First-principles data

Calculations on M'-type YTaO$_{4}$ (biaxial ε$_{∥}$ = -1%, (100) plane) with AM05 yield a calculated smallest direct gap of 4.393 eV. As measured, unstrained YTaO4 (C2/c) has an optical gap of 5.0 eV (single crystal, absorption edge from Tauc plots of polarized transmittance).

With r2SCAN, we obtain for CaMg$_{2}$Bi$_{2}$ in #164 an elastic constant C33 of 68.21 GPa, an elastic constant C44 of 26.85 GPa, a Poisson's ratio (Hill average) of 0.226, a longitudinal speed of sound in a polycrystal of 3.628 km/s, a transverse speed of sound in a polycrystal of 2.159 km/s and an elastic Debye temperature of 228.9 K.

Calculations on orthorhombic ZnSiN2 in Pna21 (+0.5% uniaxial strain along [100]) with MACE-MPA-0 (machine-learned potential) yield an energy relative to the unstrained cell of 0.236 meV/atom and a uniaxial stress, positive in tension of 1.436 GPa.

With revTPSS, we obtain for cubic BaTiO$_{3}$ (+2.25% shear deformation between [110] and [001]) an energy relative to the unstrained cell of 2.585 meV/atom and a shear stress of 2.827 GPa.

With MACE-MPA-0 (machine-learned potential), we obtain for LiAg$_{2}$ in #189 an elastic constant C44 of 17.77 GPa.

With GW (G0W0@PBE), we obtain for rock-salt SrSe in #225 a calculated smallest direct gap of 4.194 eV. When it is measured, the smallest direct gap is 4.47 eV (single crystal, optical spectra).

Calculations on LiInPtSn in #216 with PET-MAD-S 1.6 (machine-learned potential) yield a bulk modulus of 90 GPa.

With PBEsol, we obtain for Li$_{2}$PbO$_{2}$ in #19 a formation energy of -1.50 eV per atom.

Calculations on Ca$_{2}$TiNbO$_{6}$ in #123 with PBEsol yield a formation energy of -3.06 eV per atom.

With LDA, we obtain for 2H-SnS$_{2}$ a volume of 21.4 Å³ per atom.

Calculations on Ta$_{2}$MoN$_{3}$ in #187 (4 GPa) with BLYP (remark: doubtful: the average over energy may be far from the value at the Fermi level itself, and can even change the other way) yield a density of states within about 0.2 eV of the Fermi level of 0.414 states/eV per atom.

With GFN1-xTB (tight binding), we obtain for WZrSe$_{4}$ in #187 (remark: without LO-TO splitting) a highest zone-center phonon frequency of 271 cm⁻¹.